Computed values

Task: estimate the r²SCAN result for InCuSiTe4 (space group #82).
Answer: formation energy per atom -0.25 eV/atom

Q: What does PET-OMAD-S (machine-learned potential) give for In2NAs (space group #115)?
A: The Hill shear modulus is 27.16 GPa, the VRH-averaged elastic modulus E is 73.53 GPa, the elastic stiffness coefficient c11 is 128.0 GPa, the elastic stiffness coefficient c12 is 57.74 GPa, the elastic stiffness coefficient c13 is 73.58 GPa and the elastic stiffness coefficient c33 is 93.43 GPa.

Task: estimate the PET-OMat-S (machine-learned potential) result for Ge5S2Te3 (space group Cm).
Answer: Hill shear modulus 18.55 GPa, VRH-averaged elastic modulus E 46.38 GPa, Poisson's ratio from the Hill-averaged bulk and shear moduli 0.250, vL (polycrystal) 3.260 km s⁻¹, aggregate shear-wave velocity VS 1.882 km s⁻¹ and elastic Debye temperature θD 210.8 K

Task: estimate the r²SCAN result for CaSrTe2 (space group #166).
Answer: formation energy per atom -1.98 eV/atom

Task: estimate the r²SCAN result for HgMgS2 (space group #160).
Answer: effective mass of electrons 0.14 m_0

Q: What does HSE06 give for Ti3SiN2 (space group #194)?
A: The computed bandgap is 0.00 eV.

Task: estimate the GGA-PBEsol result for CrZr2N (space group #164).
Answer: bulk elastic modulus 129 GPa

Q: What does AM05 give for BaSe (barium selenide) (space group #160)?
A: The computed bandgap is 2.01 eV.
In the lab, BaSe (Fm-3m) shows a band gap of 3.58 eV.

Task: estimate the GGA-PBEsol result for SnHf3 (space group #223) (with the lattice vectors of Nb3Sn).
Answer: lowest Γ-point phonon frequency excluding acoustic modes (imaginary reported as negative) 94.29 1/cm

Q: What does rVV10 give for PtTi2S3Se3 (space group P3m1)?
A: The lowest Γ-point phonon frequency excluding acoustic modes (imaginary reported as negative) is 24.47 1/cm.

Q: What does r²SCAN give for Ir7Ti (space group #225) (+2% biaxial strain parallel to (001))?
A: The calculated density is 19.86 g/cm3, the average nearest-neighbour interatomic distance is 2.726 Å, the shortest Ir–neighbor distance in the first coordination shell is 2.726 Å, the longest Ir bond length in the first coordination shell is 2.774 Å and the εzz (z normal to the (001) plane) is -1.597 %.

Task: estimate the r²SCAN result for CsAcSeTe (space group R3m) (remark: without LO-TO splitting).
Answer: maximum zone-center phonon frequency (no LO-TO splitting) 130 1/cm

Q: What does HSE06 give for ScTa2Ru3 (space group P4/mmm)?
A: The formation energy per atom is -0.72 eV/atom.

Q: What does r²SCAN+rVV10 give for WOF3 (space group #63)?
A: The average volume per atom is 12.3 Å³/atom.

Q: What does r²SCAN give for Ga3PAs2 (space group #36)?
A: The calculated density is 4.937 g/cm3, the average nearest-neighbour interatomic distance is 2.391 Å, the lattice parameter a is 11.82 Å, the lattice constant b is 6.827 Å, the c is 6.500 Å and the ⟨d⟩ from the Ga site to its 4 NNs is 2.422 Å.

Task: estimate the B3PW91 result for Al2GaN3 (space group #164) (P = 12 GPa).
Answer: computed bandgap 5.00 eV
When Al2GaN3 (alloy, P63mc) is measured, the band gap is 4.87 eV (film, optical transmittance and reflectance).

Q: What does GGA-PBEsol give for TmBi2S4Br (space group P4/mmm)?
A: The lowest Γ-point phonon frequency excluding acoustic modes (imaginary reported as negative) is -30.37 1/cm.

Q: What does rMS-RPBEl give for Zn2Rh3Sr (space group #191) (remark: doubtful: it includes the strain energy of another functional's geometry)?
A: The formation energy per atom is -0.28 eV/atom.

Task: estimate the PBEsol0+SOC result for CaCdO2 (space group P3121).
Answer: elastic stiffness coefficient c33 136.2 GPa, elastic stiffness coefficient c44 18.81 GPa, Poisson's ratio from the Hill-averaged bulk and shear moduli 0.393, vL (polycrystal) 5.208 km s⁻¹, aggregate shear-wave velocity VS 2.190 km s⁻¹ and elastic Debye temperature θD 294.2 K

Task: estimate the r²SCAN result for Hf3Mn2In (space group Cmmm) (on the lattice of Hf3Ti2In).
Answer: average nearest-neighbour interatomic distance 2.992 Å and ⟨d⟩ from the Mn site to its 12 NNs 3.052 Å

Q: What does GGA-PBEsol give for CuLiP2 (space group #12)?
A: The computed bandgap is 0.00 eV.

Task: estimate the r²SCAN result for Sr2ScO3Cl (space group P4/nmm) (+3% uniaxial strain along [110], other dimensions held).
Answer: ΔE vs. the undeformed cell 8.361 meV atom⁻¹ and longitudinal stress in uniaxial tension (+) or compression (−) 5.160 GPa

Task: estimate the r²SCAN+D3(BJ) result for HfN2O6F2 (space group #164).
Answer: average volume per atom 11.7 Å³/atom

Task: estimate the PBEsol+DMFT result for ZnCuCa2O4 (space group #123) (remark: doubtful: the run may have ended in a false, metastable or unconverged electronic or spin state).
Answer: long-time d-shell moment in the paramagnet (maximum over sites) 0.385 Bohr magnetons, largest instantaneous d-shell moment m_inst 0.847 Bohr magnetons and quasiparticle mass enhancement 3.417